Crystal	Symmetry	Case	Theory	Remark	Mean atomic volume [Å^3/atom]	measured
CoSnCl5F	P1	-	GGA-PBEsol	-	20.8	-
Au1 Sc1 Te2	R-3m	-	vdW-DF-cx	-	31.4	-
FeRh2In	Fm-3m	-	LDA	-	14.3	-
ferroelectric LiNbO3	R3c	-	MACE-MPA-0+D3(BJ) (machine-learned potential)	-	10.8	volume 10.62 Å³/atom (diffraction)
β-gallium monoselenide	-	under 0.5 GPa pressure	vdW-DF2	-	27.6	GaSe (P63/mmc) at ambient pressure: volume 24.13 Å³/atom (diffraction)
Nb1 Ni2 Si2	I4/mmm	-	BLYP	-	13.7	-
Mg3 Mn3 Se4 Te2	P3m1	(0001) biaxial strain, ε = +1%	HSE	not the ground state	28.8	-
As1 Ga2 In1 Sb2	Imm2	-	r²SCAN	-	28.7	-
Br1 S1 Sb2 Sc1 Se3	Cm	-	r²SCAN	-	26.9	-
Au1 Ga1 Te2	P1	(001) biaxial strain, ε = +0.5%	PET-OMat-S+D3(BJ) (machine-learned potential)	-	28.3	-
CdHg3SeTe3	Amm2	-	PBEsol+D3(BJ)	-	31.7	-
Ba2Ca2SiGeTe8	Pm	-	GAM	-	38.4	-
Pb2 Y1	P2₁/m	-	GGA-PBEsol	-	27.5	Pb2 Y1 (Cmcm): volume 27.77 Å³/atom (diffraction)
As2 In4 N1 Sb1	Pmm2	-	GGA-PBEsol	-	25.6	-
D022 TaAl3	I4/mmm	-1% biaxial strain in the (001) plane	GGA-PBEsol	-	15.3	unstrained TaAl3 (I4/mmm): volume 15.75 Å³/atom (293 K, diffraction)
O4 Pb2 Ti1 Zr3	Amm2	-	r²SCAN+rVV10	-	16.0	-
Al3 Ga1 N6 Y2	P-6m2	-	r²SCAN	-	12.8	-
Mg2 Pt1 Si2	P4/mbm	-	r²SCAN	-	16.8	-
Al2 Ga1 P2 Sb1	I-4m2	-	r²SCAN	-	23.2	-
Ga1 Li2 Lu1 S4	I-4	-	HSE	-	22.4	-
Cd3 S4 Se1 Zn2	R3m	ε_[11-20] = -1%, uniaxial	GGA-PBEsol	-	23.0	-
MgCu2-type BaPt₂	-	-	OFR2	-	20.7	-
Ca2 In1 Ni1	P4/mmm	-	SG4	-	23.3	-
ordered SnS₀.₂Te₀.₈	C2/m	-	optB88-vdW	-	32.4	-
CdZnSe2	I-42d	-	HSE	-	25.9	-
L12 HfPt₃	Pm-3m	-	GGA-PBEsol	-	15.8	HfPt3 (P63/mmc): volume 15.83 Å³/atom (diffraction)
γ′-Ni3Al	Pm-3m	-	GGA-PBEsol	-	10.9	-
SrRhGe2Si	I4mm	-	N12	-	18.6	-
H2 K1 N1	Cm	-	r²SCAN	-	13.6	H2 K1 N1 (P21/m): volume 13.86 Å³/atom (diffraction)
As1 Ba1 Ga1 Rh2	I4mm	-	optB88-vdW	-	21.9	-
AuSiAs	R3m	-	r²SCAN+SOC	-	22.6	-
Al2 As1 Bi4 Ga3	Imm2	-	GGA-PBEsol	-	29.8	-